Calculated properties

In the lab, CuMnO2 (C2/m) shows an ordered moment of 3.03 μB (for Mn, roughly, at 4 K, by neutron diffraction, on a powder). With LDA, we obtain for monoclinic CuMnO₂ [C2/m, no. 12] (remark: not the ground state) a density of states within about 0.4 eV of the Fermi energy of 0.292 states/eV per atom, a spin polarisation near the Fermi level of 17.41 % and a largest local spin magnetic moment μ_spin of 3.590 Bohr magnetons. Calculations on a neutral tantalum vacancy defect in orthorhombic TaW [Cmmm, no. 65] (32 atoms/cell) with PBE yield a density of states within about 0.4 eV of the Fermi energy of 0.744 states/eV per atom. Calculations on Re substituting for W (site 1 of 2) in W2MoVS8 [Pmm2] (1 in 4) with LAK yield a density of states within about 0.4 eV of the Fermi energy of 0.242 states/eV per atom. With r2SCAN, we obtain for neutral lithium at an interstitial site in rhombohedral AgSbTe₂ (28 atoms/cell) a density of states within about 0.4 eV of the Fermi energy of 0.206 states/eV per atom. With PBE, we obtain for a neutral Sb-on-In antisite (site 1 of 2) in InSb [Cmcm] (24-atom cell) a density of states within about 0.4 eV of the Fermi energy of 0.439 states/eV per atom. Calculations on CoAgAl2 [P4/mmm] with PW91 yield a density of states within about 0.4 eV of the Fermi energy of 0.351 states/eV per atom, a spin polarisation near the Fermi level of 4.31 % and a largest local spin magnetic moment μ_spin of 0.555 Bohr magnetons. With r2SCAN, we obtain for rhombohedral MnB₂VO₆ [R3̄, no. 148] a density of states within about 0.4 eV of the Fermi energy of 0.284 states/eV per atom, a spin polarisation near the Fermi level of 100 % and a largest local spin magnetic moment μ_spin of 3.983 Bohr magnetons. Calculations on a platinum substitutional on gold in cubic AuSb₂ [Pa3̄, no. 205] (on 1 of 8 sublattice sites) with PBE yield a density of states within about 0.4 eV of the Fermi energy of 0.427 states/eV per atom.